Computed values

1. wolframite-type nickel(II) tungstate: r2SCAN+D4 (remark: with HSE06's ε∞) maximum Gamma-point phonon wavenumber with the LO-TO correction 901 cm⁻¹
2. pyrope garnet Al2Mg3O12Si3: LAK K_0 174 GPa [observed: bulk modulus = 173 GPa (pyrope garnet, adiabatic)]
3. V (vanadium) (Im-3m): AM05 C33 293 GPa, C44 23.1 GPa, C66 23.1 GPa [observed: C44 = 42.6 GPa (cubic, single crystal, 293 K)]
4. LaNiO2 (P4/mmm): vdW-DF2 Ni spin moment 0.75 μB
5. cubic cesium lead trichloride: SCAN calculated band gap 2.35 eV
6. cubic thallium manganese chloride: optB88-vdW (remark: in its own antiferromagnetic order) total magnetic moment per atom 0.00 Bohr magnetons per atom
7. cubanite (CuFe2S3) (Pnma): HSE06 K_0 64 GPa [observed: bulk modulus = 55.3 GPa (cubanite, single crystal, isothermal, pressure derivative assumed 4, static compression)]
8. ErPt2 Laves phase: BLYP lattice constant a 7.786 Å [observed: a = 7.575 Å (diffraction)]
9. VOCl (vanadium(III) oxide chloride) (Pmmn): optB86b-vdW ΔH_f -1.98 eV/atom [observed: formation enthalpy = -607 kJ/mol (298.15 K)]
10. MnGeO3 (Pbca): HSE06+D3 (remark: D3 may have made this false) lattice constant a 5.436 Å, unit-cell parameter b 19.200 Å, length of lattice vector c 9.184 Å [observed: a = 5.437, b = 19.245, c = 9.228 Å (diffraction, on the paper's own axes)]
11. alpha-BiBO (C2): PBEsol ΔH_f -2.20 eV/atom
12. claudetite (arsenic(III) oxide): B3LYP (remark: it relaxed far from the starting structure) calculated band gap 5.97 eV [observed: band gap = 4.0 eV (monoclinic)]